Computed values

SnTiPb2O6 in P4mm, +1% (001) biaxial strain / GGA-PBEsol / unit cell dimension a: 4.029 angstrom / c lattice constant: 8.059 angstrom / density: 8.594 g/cm³ / mean nearest-neighbour distance: 2.087 angstrom / minimum distance from O to its nearest neighbors: 1.828 angstrom / longest O–neighbour distance in the first coordination sphere: 2.052 angstrom
Sn2ScTaO6 in Fm-3m / r²SCAN / unit cell dimension a: 8.116 angstrom / density: 6.949 g/cm³ / mean nearest-neighbour distance: 2.168 angstrom / minimum distance from O to its nearest neighbors: 1.980 angstrom / longest O–neighbour distance in the first coordination sphere: 2.078 angstrom
Y2Rh2CoSn5 in Cmc21 / GGA-PBE / unit cell dimension a: 4.386 angstrom / unit-cell edge length b: 26.51 angstrom / c lattice constant: 7.205 angstrom
GaB5P3As3 in P3m1 / GGA-PBEsol / unit cell dimension a: 3.347 angstrom / c lattice constant: 17.00 angstrom / density: 4.443 g/cm³ / mean nearest-neighbour distance: 2.036 angstrom / minimum distance from Ga to its nearest neighbors: 2.297 angstrom / longest Ga–neighbour distance in the first coordination sphere: 2.404 angstrom
HfAl2MgO6 in Imm2 / GGA-PBE / unit cell dimension a: 5.187 angstrom / unit-cell edge length b: 7.559 angstrom / c lattice constant: 4.974 angstrom / density: 6.007 g/cm³ / mean nearest-neighbour distance: 1.918 angstrom
Al2InGa2N5 in R3m, -2% (0001) biaxial strain / LDA / unit cell dimension a: 2.915 angstrom / c lattice constant: 36.95 angstrom / density: 6.929 g/cm³ / mean nearest-neighbour distance: 2.057 angstrom / minimum distance from In to its nearest neighbors: 2.227 angstrom / longest In–neighbour distance in the first coordination sphere: 2.235 angstrom
TiZr2HfO8 in Pm, -2.25% (100) biaxial strain / GGA-PBEsol / unit cell dimension a: 5.376 angstrom / unit-cell edge length b: 3.331 angstrom / c lattice constant: 7.408 angstrom / density: 6.896 g/cm³ / mean nearest-neighbour distance: 2.003 angstrom / minimum distance from Ti to its nearest neighbors: 1.919 angstrom
FeBiO2F2 in C2/c / PBE+U / unit cell dimension a: 12.05 angstrom / unit-cell edge length b: 5.092 angstrom / c lattice constant: 5.820 angstrom / interaxial angle β in the conventional cell: 102.5 degrees
Sn8AuNi in C222, under uniaxial strain of -2.25% in the [010] direction / GGA-PBEsol / unit cell dimension a: 6.451 angstrom / unit-cell edge length b: 11.17 angstrom / c lattice constant: 6.450 angstrom / density: 8.613 g/cm³ / mean nearest-neighbour distance: 2.708 angstrom / minimum distance from Ni to its nearest neighbors: 2.686 angstrom
NbTaCN in P3m1, under uniaxial strain of +0.5% in the [1-100] direction / GGA-PBE / unit cell dimension a: 3.016 angstrom / c lattice constant: 5.746 angstrom / density: 11.04 g/cm³ / mean nearest-neighbour distance: 2.247 angstrom / minimum distance from C to its nearest neighbors: 2.241 angstrom / longest C–neighbour distance in the first coordination sphere: 2.249 angstrom
Hg2MgTe3 in I-4m2, under uniaxial strain of -0.8% in the [110] direction / GGA-PBEsol / unit cell dimension a: 4.598 angstrom / c lattice constant: 19.38 angstrom / density: 6.553 g/cm³ / mean nearest-neighbour distance: 2.802 angstrom / minimum distance from Mg to its nearest neighbors: 2.787 angstrom / longest Mg–neighbour distance in the first coordination sphere: 2.787 angstrom
Rb4Cu3CoF12 in Amm2 / PBE+U / unit cell dimension a: 4.164 angstrom / unit-cell edge length b: 8.290 angstrom / c lattice constant: 16.68 angstrom
Cu5AuI6 in P3m1, +1% (11-20) biaxial strain / GGA-PBEsol / unit cell dimension a: 4.266 angstrom / c lattice constant: 21.43 angstrom / density: 6.342 g/cm³ / mean nearest-neighbour distance: 2.602 angstrom / minimum distance from Cu to its nearest neighbors: 2.582 angstrom / longest Cu–neighbour distance in the first coordination sphere: 2.608 angstrom
In6AsSb5 in P-4m2 / GGA-PBE / unit cell dimension a: 4.647 angstrom / c lattice constant: 19.62 angstrom / density: 5.380 g/cm³ / mean nearest-neighbour distance: 2.832 angstrom
NbZrO4 in P-4m2 / GGA-PBEsol / unit cell dimension a: 3.559 angstrom / c lattice constant: 5.060 angstrom / density: 6.430 g/cm³ / mean nearest-neighbour distance: 2.058 angstrom
Pb2Si6C7Ge in P3m1, -3.6% (0001) biaxial strain / rev-vdW-DF2 / unit cell dimension a: 3.103 angstrom / density: 5.946 g/cm³ / mean nearest-neighbour distance: 1.988 angstrom / minimum distance from C to its nearest neighbors: 1.840 angstrom / longest C–neighbour distance in the first coordination sphere: 2.314 angstrom
2H-copper indium oxide in P6_3/mmc / GGA-PBEsol / unit cell dimension a: 3.300 angstrom / c lattice constant: 11.58 angstrom / density: 6.399 g/cm³ / mean nearest-neighbour distance: 1.922 angstrom
TiSi2O6 in C2, 10 GPa / GGA-PBE / unit cell dimension a: 8.618 angstrom / unit-cell edge length b: 4.577 angstrom / c lattice constant: 5.374 angstrom / density: 3.134 g/cm³ / mean nearest-neighbour distance: 1.640 angstrom / minimum distance from O to its nearest neighbors: 1.614 angstrom
SnGe4Se2Te3 in Cm / GGA-PBEsol / unit cell dimension a: 7.288 angstrom / unit-cell edge length b: 4.117 angstrom / c lattice constant: 16.96 angstrom / density: 6.253 g/cm³ / mean nearest-neighbour distance: 2.757 angstrom / interaxial angle β in the conventional cell: 97.59 degrees
GeSi2O6 in C222, 6 GPa / GGA-PBEsol / unit cell dimension a: 5.069 angstrom / unit-cell edge length b: 8.793 angstrom / c lattice constant: 5.633 angstrom / density: 2.974 g/cm³ / mean nearest-neighbour distance: 1.615 angstrom / minimum distance from Si to its nearest neighbors: 1.598 angstrom
MoWCa2O8 in C2, +1% (010) biaxial strain / GGA-PBE / unit cell dimension a: 11.56 angstrom / unit-cell edge length b: 6.463 angstrom / c lattice constant: 5.021 angstrom / density: 4.710 g/cm³ / mean nearest-neighbour distance: 1.914 angstrom / minimum distance from O to its nearest neighbors: 1.760 angstrom
trirutile WCr2O6, spin-paired calculation / GGA-PBEsol / unit cell dimension a: 4.625 angstrom / c lattice constant: 8.125 angstrom / density: 7.333 g/cm³ / mean nearest-neighbour distance: 1.892 angstrom [expt.: WCr2O6 (P42/mnm): a = 4.582, c = 8.87 Å (diffraction), density 6680 kg/m³]
Co2LaYSi2 in P4mm, 2 GPa / GGA-PBEsol / unit cell dimension a: 3.916 angstrom / c lattice constant: 6.891 angstrom / density: 6.313 g/cm³ / mean nearest-neighbour distance: 2.503 angstrom / minimum distance from Y to its nearest neighbors: 2.860 angstrom / longest Y–neighbour distance in the first coordination sphere: 3.266 angstrom
polar orthorhombic hafnium(IV) oxide in Pca2_1, +1.5% (001) biaxial strain / GGA-PBEsol / unit cell dimension a: 5.309 angstrom / unit-cell edge length b: 5.101 angstrom / c lattice constant: 4.997 angstrom / density: 10.33 g/cm³ / mean nearest-neighbour distance: 2.080 angstrom / minimum distance from O to its nearest neighbors: 2.054 angstrom [expt.: unstrained HfO2 (tetragonal, P42/nmc): density 10010 kg/m³]
Ti3ZrSr4O12 in Pmmm / r²SCAN / unit cell dimension a: 3.993 angstrom / unit-cell edge length b: 5.609 angstrom / c lattice constant: 11.22 angstrom / density: 5.135 g/cm³ / mean nearest-neighbour distance: 2.112 angstrom / minimum distance from Zr to its nearest neighbors: 1.997 angstrom
Sn2AuPd in P-3m1, under uniaxial strain of -0.75% in the [0001] direction / GGA-PBE / unit cell dimension a: 4.250 angstrom / c lattice constant: 5.636 angstrom / density: 10.18 g/cm³ / mean nearest-neighbour distance: 2.794 angstrom / minimum distance from Pd to its nearest neighbors: 2.786 angstrom / longest Pd–neighbour distance in the first coordination sphere: 2.818 angstrom
monostrontium ruthenate (SrRuO3) in I4/mcm, +2% (001) biaxial strain / GGA-PBE / unit cell dimension a: 5.665 angstrom / c lattice constant: 7.909 angstrom / density: 6.194 g/cm³ / mean nearest-neighbour distance: 2.121 angstrom / minimum distance from Ru to its nearest neighbors: 1.977 angstrom / longest Ru–neighbour distance in the first coordination sphere: 2.030 angstrom [expt.: unstrained SrRuO3 (orthorhombic, Pnma): density 6.484 g/cm³]
Na2AuP in Cmcm, +0.5% uniaxial strain along [001] / GGA-PBE / unit cell dimension a: 8.752 angstrom / unit-cell edge length b: 6.769 angstrom / c lattice constant: 5.994 angstrom / density: 5.123 g/cm³ / mean nearest-neighbour distance: 2.671 angstrom / minimum distance from P to its nearest neighbors: 2.407 angstrom
CoNaCs2F6 in R-3m, +0.5% (0001) biaxial strain / GGA-PBEsol / unit cell dimension a: 6.246 angstrom / c lattice constant: 30.03 angstrom / density: 4.533 g/cm³ / mean nearest-neighbour distance: 2.200 angstrom / minimum distance from F to its nearest neighbors: 1.929 angstrom / longest F–neighbour distance in the first coordination sphere: 1.936 angstrom [expt.: unstrained CoNaCs2F6 (12L elpasolite, Cs2NaCrF6 type, R-3m): a = 6.24, c = 30.3 Å]
Sn3Cu2Au in Cm, +0.75% (001) biaxial strain / r²SCAN / unit cell dimension a: 12.79 angstrom / unit-cell edge length b: 4.267 angstrom / c lattice constant: 8.909 angstrom / density: 9.295 g/cm³ / mean nearest-neighbour distance: 2.618 angstrom / minimum distance from Cu to its nearest neighbors: 2.506 angstrom
Zr2HfGeO8 in Amm2, 6 GPa / r²SCAN / unit cell dimension a: 3.552 angstrom / unit-cell edge length b: 6.840 angstrom / c lattice constant: 10.49 angstrom / density: 7.316 g/cm³ / mean nearest-neighbour distance: 1.953 angstrom / minimum distance from Zr to its nearest neighbors: 1.919 angstrom
LiKTe2 in P6_3/mmc, 3 GPa / GGA-PBEsol / unit cell dimension a: 4.647 angstrom / c lattice constant: 12.79 angstrom / density: 4.183 g/cm³ / mean nearest-neighbour distance: 2.932 angstrom / minimum distance from Li to its nearest neighbors: 3.011 angstrom / longest Li–neighbour distance in the first coordination sphere: 3.011 angstrom